SevenNet-l3i5 (machine-learned potential) gives NaAlS2 [P3m1] a single-crystal elastic constant C44 of 7.70 GPa and a maximum phonon frequency at Γ (simulation cell) of 573.1 cm-1.
DFT-PBEsol predicts that Pb₂Sn₂Se₂TeS [P4/mmm, tetragonal] (1/1 SL) has a single-crystal elastic constant C44 of 12.25 GPa, a Hill-averaged Poisson ratio of 0.281, a longitudinal sound velocity vl (polycrystalline) of 3.532 km/s, a transverse elastic wave velocity in the polycrystal of 1.948 km/s and a Debye temperature from elastic constants of 212.7 K.
SevenNet-0 (machine-learned potential) predicts that BiRuO₃ [R3c, rhombohedral] (remark: doubtful: it relaxed to a cell whose proportions differ from the given one's by over 8%) has a single-crystal elastic constant C44 of 35.06 GPa, a Hill-averaged Poisson ratio of 0.393, a longitudinal sound velocity vl (polycrystalline) of 4.075 km/s, a transverse elastic wave velocity in the polycrystal of 1.709 km/s and a Debye temperature from elastic constants of 244.1 K.
EAM (force field) predicts that NiAgCu₂ [I4/mmm, tetragonal] has a single-crystal elastic constant C44 of 44.69 GPa.
MACE-MPA-0 (machine-learned potential) gives WMoCo₃Ni₃ [P6̄m2, hexagonal] (1/1 SL) a single-crystal elastic constant C44 of 95.60 GPa and a maximum phonon frequency at Γ (simulation cell) of 237.7 cm-1.
GFN1-xTB (tight binding) gives wurtzite aluminum arsenide a single-crystal elastic constant C44 of 22.04 GPa.
MACE-MPA-0 (machine-learned potential) predicts that Hf2Co4SiGe [P4/mmm] (1 + 1 superlattice) has a single-crystal elastic constant C44 of 74.77 GPa.
PET-OMat-S (machine-learned potential) gives TiTaNbC₃ [P3m1, trigonal] a single-crystal elastic constant C44 of 196.4 GPa and a maximum phonon frequency at Γ (simulation cell) of 632.8 cm-1.
DFT (LDA) gives rutile SnO2 [P42/mnm] a single-crystal elastic constant C44 of 102.0 GPa, a Hill-averaged Poisson ratio of 0.291, a longitudinal sound velocity vl (polycrystalline) of 6.718 km/s, a transverse elastic wave velocity in the polycrystal of 3.645 km/s and a Debye temperature from elastic constants of 533.0 K. When it is measured, the C44 is 103.7 GPa (single crystal), the Poisson's ratio is 0.291 (polycrystal, 293 K), the longitudinal speed of sound is 7.02 km/s (rutile), the transverse speed of sound is 3.4 km/s (cassiterite, mean value for mineral) and the Debye temperature is 563 K (rutile).
PET-OMat-S (machine-learned potential) predicts that Co2NiPtGe2Si2 [P4mm] (2 + 2 superlattice) has a single-crystal elastic constant C44 of 86.58 GPa and a Hill-averaged Poisson ratio of 0.350.
Stillinger-Weber (force field) gives Cd₃HgSe₂Te₂ [P3m1, trigonal] a single-crystal elastic constant C44 of 20.34 GPa, a Hill-averaged Poisson ratio of 0.296, a longitudinal sound velocity vl (polycrystalline) of 3.458 km/s, a transverse elastic wave velocity in the polycrystal of 1.860 km/s and a Debye temperature from elastic constants of 197.5 K.
PET-OMat-S+D3(BJ) (machine-learned potential) gives In₃GaTe₂S₂ [P3m1, trigonal] a single-crystal elastic constant C44 of 8.87 GPa, a maximum phonon frequency at Γ (simulation cell) of 259.9 cm-1 and a Hill-averaged Poisson ratio of 0.285.
PET-OMat-S (machine-learned potential) predicts that Nb3CN2 [P-6m2] has a single-crystal elastic constant C44 of 163.2 GPa, a Hill-averaged Poisson ratio of 0.242, a longitudinal sound velocity vl (polycrystalline) of 8.345 km/s, a transverse elastic wave velocity in the polycrystal of 4.869 km/s and a Debye temperature from elastic constants of 715.9 K.
PET-OMat-S+D3(BJ) (machine-learned potential) predicts that In₃GaTeSeS₂ [P3m1, trigonal] (1/1 SL) has a single-crystal elastic constant C44 of 10.06 GPa, a maximum phonon frequency at Γ (simulation cell) of 271.5 cm-1 and a Hill-averaged Poisson ratio of 0.268.
PET-MAD-S 1.6+D3(BJ) (machine-learned potential) predicts that CdHgZn₂S₄ [P3m1, trigonal] (1/1 SL) has a single-crystal elastic constant C44 of 16.49 GPa.
SevenNet-0 (machine-learned potential) gives Ba2NbTiO6 [P4/mmm] a single-crystal elastic constant C44 of 82.00 GPa and a maximum phonon frequency at Γ (simulation cell) of 460.9 cm-1.
SevenNet-0 (machine-learned potential) predicts that LaYLuAlO₆ [R3, rhombohedral] (1/1 SL) has a single-crystal elastic constant C44 of 57.32 GPa, a maximum phonon frequency at Γ (simulation cell) of 606.0 cm-1, a Hill-averaged Poisson ratio of 0.328, a longitudinal sound velocity vl (polycrystalline) of 5.854 km/s, a transverse elastic wave velocity in the polycrystal of 2.960 km/s and a Debye temperature from elastic constants of 413.9 K.
MACE-MPA-0 (machine-learned potential) gives SbAlNAs [P3m1, trigonal] a single-crystal elastic constant C44 of 16.60 GPa and a maximum phonon frequency at Γ (simulation cell) of 527.5 cm-1.
DFT-PBEsol gives CuTaO₃ [R3̄c, rhombohedral] a single-crystal elastic constant C44 of 66.84 GPa, a maximum phonon frequency at Γ (simulation cell) of 827.5 cm-1, a Hill-averaged Poisson ratio of 0.392, a longitudinal sound velocity vl (polycrystalline) of 5.910 km/s, a transverse elastic wave velocity in the polycrystal of 2.492 km/s and a Debye temperature from elastic constants of 378.2 K.
SevenNet-l3i5 (machine-learned potential) gives Zn₂AlInP₂S₂ [R3m, rhombohedral] (1/1 SL) a single-crystal elastic constant C44 of 23.53 GPa.
EAM (force field) gives AgPtCuAl [P4/mmm] (1 + 1 superlattice) a single-crystal elastic constant C44 of 66.42 GPa, a Hill-averaged Poisson ratio of 0.332, a longitudinal sound velocity vl (polycrystalline) of 4.286 km/s, a transverse elastic wave velocity in the polycrystal of 2.150 km/s and a Debye temperature from elastic constants of 292.7 K.
MACE-MPA-0 (machine-learned potential) predicts that SrBaHfSnO₆ [P4/mmm, tetragonal] (2/2 SL) has a single-crystal elastic constant C44 of 81.52 GPa, a Hill-averaged Poisson ratio of 0.244, a longitudinal sound velocity vl (polycrystalline) of 6.118 km/s, a transverse elastic wave velocity in the polycrystal of 3.559 km/s and a Debye temperature from elastic constants of 483.3 K.
PET-OMat-S (machine-learned potential) predicts that Ni₃SeS [R32, rhombohedral] (2/2 SL) has a single-crystal elastic constant C44 of 41.22 GPa, a Hill-averaged Poisson ratio of 0.325, a longitudinal sound velocity vl (polycrystalline) of 5.130 km/s, a transverse elastic wave velocity in the polycrystal of 2.614 km/s and a Debye temperature from elastic constants of 359.6 K.
PET-OMat-S (machine-learned potential) gives CsSnClI2 [P4/mmm] a single-crystal elastic constant C44 of 5.43 GPa, a Hill-averaged Poisson ratio of 0.303, a longitudinal sound velocity vl (polycrystalline) of 2.681 km/s, a transverse elastic wave velocity in the polycrystal of 1.426 km/s and a Debye temperature from elastic constants of 133.4 K.
DFT-PBEsol gives KGeSb [P6₃mc, hexagonal] a single-crystal elastic constant C44 of 15.12 GPa, a maximum phonon frequency at Γ (simulation cell) of 216.3 cm-1, a Hill-averaged Poisson ratio of 0.244, a longitudinal sound velocity vl (polycrystalline) of 3.484 km/s, a transverse elastic wave velocity in the polycrystal of 2.028 km/s and a Debye temperature from elastic constants of 212.3 K.
SevenNet-0 (machine-learned potential) gives Ta2VN3 [P-6] a single-crystal elastic constant C44 of 73.08 GPa and a maximum phonon frequency at Γ (simulation cell) of 571.6 cm-1.
EAM (force field) gives CoNiPd [P3m1] a single-crystal elastic constant C44 of 49.02 GPa and a maximum phonon frequency at Γ (simulation cell) of 262.9 cm-1.
SevenNet-l3i5 (machine-learned potential) predicts that WGeSi [I4mm, tetragonal] has a single-crystal elastic constant C44 of 108.8 GPa.
GFN1-xTB (tight binding) predicts that WMoSe₄ [P6̄m2, hexagonal] has a single-crystal elastic constant C44 of 10.33 GPa and a Hill-averaged Poisson ratio of 0.249.
SevenNet-l3i5 (machine-learned potential) gives LiAlS₂ (lithium aluminum disulfide) [P3m1, trigonal] a single-crystal elastic constant C44 of 12.98 GPa.
MACE-MPA-0 (machine-learned potential) gives Mg2CdAsP [P-4m2] (2 + 2 superlattice) a single-crystal elastic constant C44 of 26.49 GPa.
PET-OMat-S (machine-learned potential) predicts that Mn2CuCoSnGe [P-6m2] (1 + 1 superlattice) has a single-crystal elastic constant C44 of 21.90 GPa, a maximum phonon frequency at Γ (simulation cell) of 262.7 cm-1, a Hill-averaged Poisson ratio of 0.354, a longitudinal sound velocity vl (polycrystalline) of 4.276 km/s, a transverse elastic wave velocity in the polycrystal of 2.035 km/s and a Debye temperature from elastic constants of 281.7 K.